Computed values

Measurements on NbS2 (phase not stated) find a formation enthalpy of -356 kJ/mol (298.15 K).
Q: What does r2SCAN+D3(BJ) give for NbS2 (R3m)?
A: The ΔH_f is -1.28 eV/atom.

Task: estimate the PET-OMat-S (machine-learned potential) result for Ti4Fe3Ir (P4/mmm).
Answer: bulk elastic modulus 185 GPa

Q: What does HSE give for Hf2HgN (P63/mmc)?
A: The ΔH_f is -1.04 eV/atom.

Task: estimate the MS2 result for Rb2Pt3Se2S2 (Cmmm) (periodic 2/2 multilayer).
Answer: direction-averaged hole mass m_h (harmonic mean) 1.182 mₑ

Task: estimate the AM05 result for C15 NbCr2.
Answer: reflectivity R(λ = 589 nm) 66.56 %, n at 589 nm 4.849, k (589 nm) 4.877, n at 193 nm 0.881 and k (193 nm) 2.754

Task: estimate the TPSS result for RuIrNi4Al2C (P4mm) (1 + 1 superlattice).
Answer: calculated bandgap 0.00 eV

Q: What does HSE give for BaMg2AuZn (I4mm)?
A: The ΔH_f is -0.37 eV/atom.

Q: What does HSE give for ordered NaSrZn0.5Hg0.5Bi (P-4m2) (periodic 1/1 multilayer)?
A: The ΔH_f is -0.56 eV/atom.

Q: What does TM give for TaSi2 (Pnma)?
A: The N(E) within ~0.4 eV of E_F is 0.413 states/eV per atom.

Task: estimate the HSE result for Ti3Te (Cmcm).
Answer: N(E) within ~0.4 eV of E_F 0.525 states/eV per atom

Task: estimate the PET-MAD-S 1.6 (machine-learned potential) result for FrKAg2Te2 (P-3m1).
Answer: ΔH_f -0.75 eV/atom

Q: What does DFT-LDA give for ScInTe2 (R3m)?
A: The N(E) within ~0.4 eV of E_F is 0.246 states/eV per atom.

Task: estimate the r²SCAN result for Nb2Al3Pt3 (Pmmn) (2 + 2 superlattice).
Answer: average distance d_avg from Pt to the 12 nearest atoms 2.813 angstrom

Task: estimate the RS-DDH result for ordered Ba0.5Sr0.5O2 (C2/m) (periodic 1/1 multilayer) (remark: doubtful: the cells may differ in a second way, such as a distortion that only some of them made, so their differences needn't come from the stated change).
Answer: calculated bandgap 5.12 eV

Task: estimate the r²SCAN result for InGaP2 (P3m1) (1 + 1 superlattice).
Answer: bulk elastic modulus 75 GPa

Q: What does rev-vdW-DF2+SOC give for SmOBr (P4/nmm) (remark: doubtful: the average over energy may be far from the value at the Fermi level itself, and can even change the other way)?
A: The N(E) within ~0.4 eV of E_F is 1.963 states/eV per atom.

Task: estimate the PET-OMat-S (machine-learned potential) result for GdYIn2Al4 (P4/mmm) (2 + 2 superlattice).
Answer: ΔH_f -0.38 eV/atom

Task: estimate the GGA-PBEsol result for InCrFBrCl (Pmm2) (periodic 2/2 multilayer).
Answer: ΔH_f -1.19 eV/atom

Task: estimate the HISS result for LaAuInGa2 (Imm2).
Answer: N(E) within ~0.4 eV of E_F 0.216 states/eV per atom

Task: estimate the HSEsol result for Ca2Al2Ga2SnGe (Cmmm) (1 + 1 superlattice).
Answer: calculated bandgap 0.00 eV

Q: What does HSEsol give for ordered Ta0.5Nb0.5Te2 (P3m1) (periodic 2/2 multilayer)?
A: The calculated bandgap is 0.00 eV.

Task: estimate the GGA-PBEsol result for Sc2C (Fd-3m).
Answer: ΔH_f -0.49 eV/atom

Experimentally, UBiTe (P4/nmm) has a saturation moment per atom of 0.7333 μB (single crystal, along c, 2 K, VSM magnetisation against field).
Q: What does HSE give for UBiTe (P4/nmm)?
A: The magnetic moment per atom is 0.96 Bohr magnetons per atom.

Task: estimate the GGA-PBEsol result for Ba2Mg4CoPt (Amm2) (periodic 1/1 multilayer).
Answer: volume 25.2 A^3/atom